{"compound": "PbSiGe2", "space_group": "P3m1", "system": "neutral Pb-on-Ge antisite (next to 3 Ge and 1 Si), 36-atom cell", "method": "PBEsol", "average outward breathing displacement of the defect's nearest neighbours [Å]": 0.189, "greatest distance moved by any host atom [Å]": 0.213}
{"compound": "Ga2AlAs3", "space_group": "I-4m2", "system": "Si substituting for Ga, 1 in 10", "method": "SevenNet-l3i5 (machine-learned potential)", "ΔE_sub [eV]": 0.81}
{"compound": "HgZn3S4", "space_group": "P-4m2", "system": "neutral S-on-Hg antisite, under +1.2% of biaxial strain in the (001) plane (on the ordered crystal's own axes), 32-atom cell, from the pure elements", "method": "r2SCAN+SOC", "remark": "doubtful: it includes the strain energy of another functional's geometry", "energy of formation [eV]": 2.45}
{"compound": "tetragonal ordered Sc0.8In0.2N", "space_group": "I4/m", "system": "Al_{Sc}, 1 out of 12", "method": "PBE", "remark": "doubtful", "computed largest energy gap near the Fermi level [eV]": 1.058}
{"compound": "InAlP2", "space_group": "P-4m2", "system": "Pb substituting for In, 1 in 8", "method": "revPBE", "total magnetic moment per cell [μ_B]": 0.925, "largest atomic spin magnetic moment [μ_B]": 0.096}
{"compound": "(110)-oriented half-Heusler PtYSb surface", "system": "d_slab = 4.6 Å", "method": "PBE", "specific surface energy [J m-2]": 1.06}
{"compound": "orthorhombic VReS3Te", "space_group": "Pmn21", "system": "two-dimensional structure, number of layers: 2", "method": "PBE+D3(BJ)", "cleavage energy E_cl [J m-2]": 0.68}
{"compound": "In5P3As2", "space_group": "Imm2", "method": "PET-OMat-S (machine-learned potential)", "remark": "without LO-TO splitting", "top zone-centre optical mode [cm-1]": 313}
{"compound": "hexagonal ZrN", "space_group": "P63/mmc", "method": "PET-OMat-S (machine-learned potential)", "volume per atom [Å^3/atom]": 12.6, "measured": "ZrN (Fm-3m): volume = 11.99 Å³/atom (diffraction)"}
{"compound": "(11-20)-oriented trigonal LuYO3 surface", "space_group": "P3m1", "system": "d_slab = 5.4 Å", "method": "SevenNet-0 (machine-learned potential)", "specific surface energy [J m-2]": 1.50}
{"compound": "(11-20)-oriented rhombohedral ordered Ga0.75Al0.25P0.75As0.25 surface", "space_group": "R3m", "system": "d_slab = 9.7 Å", "method": "SevenNet-0 (machine-learned potential)", "specific surface energy [J m-2]": 0.68}
{"compound": "Mg3Cd", "system": "(10-11) film, about 7 Å thick", "method": "PBEsol", "a-axis lattice constant [Å]": 6.243, "b-axis lattice constant [Å]": 14.74, "average nearest-neighbor distance ⟨d_NN⟩ [Å]": 2.978, "geometric thickness (center to center of the outermost atoms) [Å]": 6.788}
{"compound": "β-GaN", "system": "As_{N}, 1 out of 27", "method": "PBE", "a-axis lattice constant [Å]": 4.595, "⟨d⟩ from the doped site to its 4 NNs [Å]": 2.262, "lattice volume change on a per-atom basis [%]": 3.025}
{"compound": "Hf3ZrCN", "space_group": "Amm2", "system": "(010) surface, 11.3 Å film", "method": "PBE", "vacuum work function [eV]": 2.76}
{"compound": "cubic ZnMn", "space_group": "Pm-3m", "system": "Mn_{Zn}⁰, Mn-rich limit, 32-atom supercell", "method": "SevenNet-0 (machine-learned potential)", "energy of formation [eV]": 0.59}
{"compound": "(110)-oriented tetragonal ordered Cd0.5Zn0.5Te surface", "space_group": "I-42d", "system": "d_slab = 11.1 Å", "method": "PBE+D3(BJ)", "specific surface energy [J m-2]": 0.41}
{"compound": "HfZrSi2O8", "space_group": "I-4m2", "system": "neutral H interstitial, 36-atom cell", "method": "r2SCAN+D3(BJ)", "remark": "doubtful: the moment doesn't fit the electron count, so bands are partly filled on this k-mesh", "total magnetic moment per cell [μ_B]": 0.895, "largest atomic spin magnetic moment [μ_B]": 0.306}
{"compound": "(0001)-oriented hexagonal VGe2 surface", "space_group": "P6222", "system": "d_slab = 4.4 Å", "method": "PET-OMat-S (machine-learned potential)", "specific surface energy [J m-2]": 1.26}
{"compound": "HfO2", "space_group": "P42/nmc", "system": "(100) surface, 5.3 Å film", "method": "PBE0@PBE", "computed energy gap [eV]": 4.86, "measured": "bulk HfO2 (P21/c): band gap = 5.9 eV"}
{"compound": "tetragonal CrZr2B2", "space_group": "P4/mbm", "system": "vanadium substitutional on Zr, 1 out of 12", "method": "PBE", "remark": "not the ground state", "ΔE_sub [eV]": 0.22}
{"compound": "trigonal NiCo6Fe2Si3", "space_group": "P-3m1", "method": "PBEsol", "DOS near E_F (about ±0.4 eV) [states/eV per atom]": 0.862, "electron spin polarization in an energy window around E_F [%]": -44.29, "largest atomic spin magnetic moment [μ_B]": 2.733}
{"compound": "orthorhombic ordered Ba0.5Sr0.5SiN2", "space_group": "Cmc21", "method": "PBEsol", "ρ [g/cc]": 4.849, "average nearest-neighbor distance ⟨d_NN⟩ [Å]": 1.973, "a-axis lattice constant [Å]": 5.562, "b-axis lattice constant [Å]": 11.20, "c [Å]": 7.414, "average distance d_avg from Ba to the 6 nearest atoms [Å]": 2.831}
{"compound": "(110)-oriented tetragonal BSbO4 surface", "space_group": "I41/amd", "system": "d_slab = 6.7 Å", "method": "PBEsol", "computed energy gap [eV]": 1.47}
{"compound": "(110)-oriented 3C-SiC surface", "space_group": "F-43m", "system": "9.2-Å-thick slab passivated with hydrogen", "method": "HSE06", "computed energy gap [eV]": 2.98, "measured": "bulk SiC (β, sphalerite, F-43m): band gap = 2.3 eV (298 K)"}